DFT results

| Compound | Space group | Case | Functional | Calculated band-gap energy [eV] | experiment |
|---|---|---|---|---|---|
| AgInP2Se6 | #163 | free-standing 2D crystal, 1-layer | mBEEF | 1.5 | - |
| HfPbS2Te2 | - | free-standing 2D crystal | HSE | 0.0 | - |
| Mg4Au3Cu | #166 | (11-20) slab, 6.8 Å thick film | HSE | 0.0 | - |
| Mn2FeCoAl2 | #99 | - | GGA-PBEsol | 0.0 | - |
| GdP | - | (001) film, about 8 Å thick, with La for the outermost Gd | r²SCAN | 0.0 | - |
| Ta3Nb4Rh | #123 | - | HISS | 0.0 | - |
| GaSF | #156 | free-standing 2D crystal, 2 layers thick | HISS | 1.7 | - |
| Au2Cu8Ge | #12 | - | LDA | 0.0 | - |
| LaPtAuSi2 | #129 | (100) slab, 8.6 Å thick film | HISS+SOC | 0.0 | - |
| Pd8ZnIn2 | - | film with its surfaces parallel to the (110) planes, around 12 Å in thickness, indices relative to the ordered structure's axes, outermost In exchanged for Hg | HSE | 0.0 | - |
| InBiTe2 | #160 | - | r²SCAN | 0.4 | - |
| Co4PdPt2Mn2 | #12 | - | HISS | 0.0 | - |
| SrMgZnGa2 | #119 | (100) slab, 6.5 Å thick film | r²SCAN | 0.0 | - |
| Ti2PS2 | R-3m | sheet, 3 layers | HSE06+D3(BJ) | 0.0 | - |
| orthorhombic TlBr | - | free-standing 2D crystal, 2 layers thick | HSE | 3.3 | bulk TlBr (CsCl type, Pm-3m): band gap 2.68 eV |
| BaRh2Sb | #166 | (11-20) slab, 4.5 Å thick film | HSE | 0.0 | - |
| GaTaO4 | #12 | (001) slab, 19.1 Å thick film | LDA | 3.6 | bulk GaTaO4 (P2/c): band gap 4.61 eV (powder, diffuse reflectance) |
| CsBeF3 | #19 | (100) slab, 4.8 Å thick film | GGA-PBEsol | 6.6 | - |
| Ag9Cu | #47 | - | HSE | 0.0 | - |
| LaIn2ScO6 | #1 | - | HSE | 3.8 | - |
| Nb2MoGa2 | #127 | - | PBEsol+DMFT | 0.0 | - |
| CrTaC2 | #123 | (110) slab, 8.6 Å thick film | HISS | 0.0 | - |
| Ba2Cu3BiO6 | #123 | (101) slab, 3.7 Å thick film | HSE | 0.0 | - |
| ZnTa2O6 | #12 | - | MN12-SX | 5.6 | ZnTa2O6 (Pbcn): band gap 4.36 eV |
| L12 MnPd3 | - | (111) slab, 4.4 Å thick film | HSE | 0.0 | - |
| VMoP2 | #164 | (10-10) slab, 8.1 Å thick film | GGA-PBEsol | 0.0 | - |
| Sb3Te2 | #166 | (11-20) slab, 10.5 Å thick film | HSE | 0.0 | - |
| V3Cr3W2 | #166 | - | MS2 | 0.0 | - |
| HfTiSSe3 | #6 | free-standing 2D crystal, 1-layer | HISS+SOC | 0.8 | - |
| rhombohedral KNbO3 | R3m | - | CAM-B3LYP | 7.0 | - |
| SrCoAsO6 | #149 | (11-20) slab, 9.7 Å thick film | HSE | 2.1 | - |
| Mg5Cu4Zn | #123 | - | HSE | 0.0 | - |